Sr2MgH6 (P-3m1): calculated and measured properties

### Lattice constant a
| source | value | notes |
|---|---|---|
| PBEsol | 5.412 Å | calculated |
| r2SCAN | 5.469 Å | calculated |
| HSE06 | 5.467 Å | calculated |
| experiment | 5.561 Å | 293 K, powder diffraction |

### Lattice constant c
| source | value | notes |
|---|---|---|
| PBEsol | 4.148 Å | calculated |
| HSE06 | 4.189 Å | calculated |
| r2SCAN | 4.19 Å | calculated |
| experiment | 4.171 Å | 293 K, powder diffraction |